Crystal; Space group; Theory; Volume [Å3/atom]; lab value
perovskite KCoF₃; No. 221; r2SCAN; 13.3; volume = 13.49 Å³/atom (diffraction)
CuMn2O4; I41/amd; r2SCAN; 10.2; CuMn2O4 (Fd-3m): volume = 10.25 Å³/atom (diffraction)
DyNi₄B; No. 191; r2SCAN; 12.1; -
AlCrO₃; No. 148; r²SCAN+U; 9.1; -
MnNiZn; No. 107; r2SCAN; 12.7; -
CoBe; No. 221; r2SCAN; 8.5; volume = 8.85 Å³/atom (diffraction)
CaMn2Si2; I4/mmm; r2SCAN; 17.6; -
Ra₄Sb₂O; No. 107; r²SCAN+rVV10; 39.3; -
CaZn(CO3)2; I-42d; r2SCAN; 11.4; -
Sr2FeZn3As4; P3m1; r2SCAN; 22.1; -
ThMn₂Si₂; No. 139; r2SCAN; 17.6; volume = 16.97 Å³/atom (diffraction)
Ti₃V₂Fe₄Sn₃; No. 164; r2SCAN; 15.4; -
Sc₂NBr; No. 194; r2SCAN; 16.0; -
ThP; No. 225; r2SCAN; 25.3; volume = 24.62 Å³/atom (diffraction)
AlBO₃; No. 198; r2SCAN; 8.2; AlBO3 (R-3c): volume = 7.91 Å³/atom (diffraction)
Pr₂CBr; No. 194; r2SCAN; 24.0; -
BaFe2P2; I4/mmm; r2SCAN; 19.3; volume = 18.35 Å³/atom (diffraction)
Sc2Ni6B; Fm-3m; r2SCAN; 11.8; -
KCo₂S₂; No. 139; r2SCAN; 18.4; -
Ba2SrAlO4F; P4/nmm; r2SCAN; 18.2; -
FeF₃; No. 191; r²SCAN+U; 15.6; FeF3 (R-3c): volume = 12.98 Å³/atom (diffraction)
Fe5Co4Rh; P4/mmm; r2SCAN; 11.8; -
Mn₂Ni₂CuGa; No. 107; r2SCAN; 12.4; -
La2Mn2Si2O; P42/nmc; r2SCAN; 20.0; -
orthorhombic SrHfO₃; No. 62; r2SCAN; 13.7; -
Zn₂NiCo₂Se₅; No. 115; r2SCAN; 21.5; -
Mn6NiZnSn; P3m1; r2SCAN; 14.8; -
B2 LuIr; Pm-3m; r2SCAN; 18.6; volume = 18.50 Å³/atom (diffraction)
Cu₂Ni₅O₈; No. 71; r2SCAN; 9.5; -
VMn; No. 221; r2SCAN; 13.2; volume = 12.19 Å³/atom (diffraction)
Mn₆CrO₇; No. 119; r2SCAN; 12.6; -
La2Cu3Ni2O8; I4/mmm; r2SCAN; 11.4; -